Simulation summary

According to DFT (LDA), the indium thallium aluminum antimonide In2TlAl2Sb5 (Imm2, no. 44) (remark: without LO-TO splitting) has a highest-frequency Γ mode without LO–TO splitting of 312 1/cm.

At the DFT-HSE06 level, BiBa4AsO8 (Cmmm, no. 65) (uniaxial strain ε = -1.5% along [100]) shows a lowest zone-center optical phonon frequency (negative if imaginary) of -41.23 1/cm.

According to DFT-PBEsol, SnSi4C5 (P3m1, no. 156) (remark: doubtful) has a κ_L,c(300 K) of 53.58 W/(m·K).

At the DFT-r2SCAN level, the barium calcium ruthenium oxide Ba2CaRuO6 (I4/m, no. 87) (remark: not the ground state; doubtful) shows a lowest zone-center optical phonon frequency (negative if imaginary) of 12.42 1/cm.

At the DFT-r2SCAN level, the gadolinium nickel arsenide GdNiAs (P63/mmc, no. 194) shows a D(E) averaged from about 0.2 eV below to about 0.2 eV above E_F of 0.353 states/eV per atom, a spin polarisation in the vicinity of the Fermi level of 42.67 %, a Voigt–Reuss–Hill shear modulus of 52.74 GPa, an E_Hill of 137.0 GPa, an elastic tensor component C11 of 211.4 GPa and an elastic tensor component C12 of 105.2 GPa.

When LiRhAl2 (Fm-3m) is measured, the volume is 13.35 Å³/atom (diffraction). According to r2SCAN+rVV10, LiRhAl2 intermetallic (Fm-3m, no. 225) has a V/N of 13.4 Å3/atom.

According to N12, Ga2BN2P (Imm2) (-1% uniaxial strain along [001]) has an elastic strain energy of 0.896 meV/atom and an axial stress under uniaxial loading (tensile positive) of -2.422 GPa.

According to DFT-r2SCAN, PtGeSi (F-43m, no. 216) has a D(E) averaged from about 0.2 eV below to about 0.2 eV above E_F of 0.369 states/eV per atom, an average electron speed at the Fermi level of 9.674 10⁵ m/s, a polarization-averaged intraband plasma energy of 7.539 eV and a ρ × λ (directional average) of 8.931 10⁻¹⁶ Ω m².

Measurements on HfSiO4 (amorphous) find a band gap of 6.0 eV. At the DD-PBE0 level, HfSiO4 (P-421m, no. 113) shows a calculated electronic band gap of 5.55 eV.

At the DFT-PBEsol level, SiSe2 (P41212) shows a D(E) averaged from about 0.4 eV below to about 0.4 eV above E_F of 0.210 states/eV per atom and a maximum phonon frequency at Γ (simulation cell) of 380.3 1/cm.

At the vdW-DF-C09 level, ZrAuCd4 (P6/mmm) shows an enthalpy of formation of -0.12 eV/atom.

At the DFT-PBEsol level, the lead selenide Pb3Se4 (Pbam, no. 55) (remark: without LO-TO splitting) shows a highest-frequency Γ mode without LO–TO splitting of 153 1/cm.

Measurements on unstrained SiO2 (quartz, P3121) find a thermal conductivity of 7.6 W/(m K) (293 K) and a thermal conductivity of 0.104 W/(cm K), or 10.4 W/(m K) (single crystal, along c, 300 K, recommended values, high purity). Measurements on unstrained SiO2 (α-quartz, P3121) find a thermal conductivity of 6.23 W/(m K) (single crystal, in the basal plane, 323 K). At the PET-OMat-S+D3(BJ) (machine-learned potential) level, α-quartz SiO2 (P3221, no. 154) (uniaxial strain ε = +1% along [0001]) shows a lattice thermal conductivity at room temperature, averaged over x, y and z of 7.092 W/(m·K), a phonon thermal conductivity κ_ph in the plane normal to c at room temperature of 5.232 W/(m·K), a κ_L,c(300 K) of 10.81 W/(m·K) and a κ_l,avg (300 K, no isotope scattering) of 7.110 W/(m·K).

According to DFT-HSE06, Nb6CN5 (P-6m2, no. 187) has a V/N of 10.8 Å3/atom.

At the DFT-PBEsol level, the zinc aluminum tin nitride ZnAl2SnN4 (I-4, no. 82) (remark: without LO-TO splitting) shows a highest-frequency Γ mode without LO–TO splitting of 701 1/cm.

According to DFT-HSE06, NbSrNO2 (I4cm, no. 108) (uniaxial strain ε = -0.5% along [110]) (remark: without LO-TO splitting) has a highest-frequency Γ mode without LO–TO splitting of 959 1/cm.

At the DFT-HSE06 level, Ag2ZnSnS4 (I-42m) (-1% biaxial strain in the (110) plane) shows a calculated electronic band gap of 1.38 eV.

According to DFT-PBEsol, the lutetium tungsten oxide LuWO4 (P2/c, no. 13) ((010) in-plane biaxial strain of +2.4%, no out-of-plane cell relaxation) has a lowest zone-center optical phonon frequency (negative if imaginary) of 62.71 1/cm.

According to DFT-r2SCAN, C5Sn3 (R3m, no. 160) has a ρ of 6.214 g/cm³, a nearest-neighbor distance averaged over all atoms of 1.957 Å, a unit-cell parameter a of 3.408 Å, a lattice constant c of 33.17 Å and a mean distance between the carbon site and the 4 closest atoms of 2.050 Å.

According to DFT (LDA), Na2HgS2 (I4/mmm) has an enthalpy of formation of -0.81 eV/atom.

At the DFT-HSE06 level, the copper mercury lead telluride Cu2HgPbTe4 (I-42m, no. 121) shows a calculated electronic band gap of 0.00 eV.

At the DFT-r2SCAN level, Ti2MoCu intermetallic (P4/mmm, no. 123) shows a D(E) averaged from about 0.2 eV below to about 0.2 eV above E_F of 0.943 states/eV per atom and an average electron speed at the Fermi level of 3.307 10⁵ m/s.

As measured, Cd2BaAs2 (P-3m1) at ambient pressure has a thermal conductivity of 2.8 W/(m K) (polycrystal, 300 K, less the electrons' part) and a thermal conductivity of 2.83 W/(m K) (polycrystal, 295 K, laser flash). According to DFT-PBEsol, CaAl2Si2-type Cd2BaAs2 (P-3m1, no. 164) (external pressure of 0.5 GPa) has a lowest zone-center optical phonon frequency (negative if imaginary) of 55.56 1/cm, a lattice thermal conductivity at room temperature, averaged over x, y and z of 3.791 W/(m·K), a phonon thermal conductivity κ_ph in the plane normal to c at room temperature of 4.247 W/(m·K), a κ_L,c(300 K) of 2.878 W/(m·K) and a κ_l,avg (300 K, no isotope scattering) of 3.829 W/(m·K).

According to DFT-PBEsol, RbSrMg4 (F-43m) (remark: without LO-TO splitting) has a highest-frequency Γ mode without LO–TO splitting of 213 1/cm.